First-principles data

crystal; symmetry; system; experimental value; method; remark; calculated band gap [eV]
CuInSSe; Cc; -; CuInSSe (alloy, I-42d): band gap = 1.2 eV; HSE06; -; 1.03
Br₆Li₂Ti; P3̄1m; -; -; r2SCAN+D3(BJ); -; 1.77
monochlorogermane; Cmc2₁; at 1 GPa; -; MGGAC; -; 5.85
Al₂NP; Cm; -; -; HSE03; -; 1.17
indium metal; Pa3̄; -; In (I4/mmm): band gap = 0 eV (a metal, no gap); LDA; -; 0.00
CrIr; P4/mmm; -; -; MS2; -; 0.00
AgO₂Rb₅Se; P4/mmm; -; -; r2SCAN-L; -; 1.38
AsMnW; P4/nmm; -; -; HSE06; not the ground state; 0.00
N₂OTi₃; C2/m; -; -; r2SCAN; -; 0.00
Hg₂Mg₃SeTe₄; R3m; on the lattice of Cd3Hg2SeTe4; -; HSE06; -; 1.10
Br₂ITl; P6₃/mmc; -; -; M05; -; 3.90
NbC; Immm; on the lattice of NbB; unstrained NbC (NaCl type, Fm-3m): band gap = 0 eV (a metal, no gap); r2SCAN; -; 0.00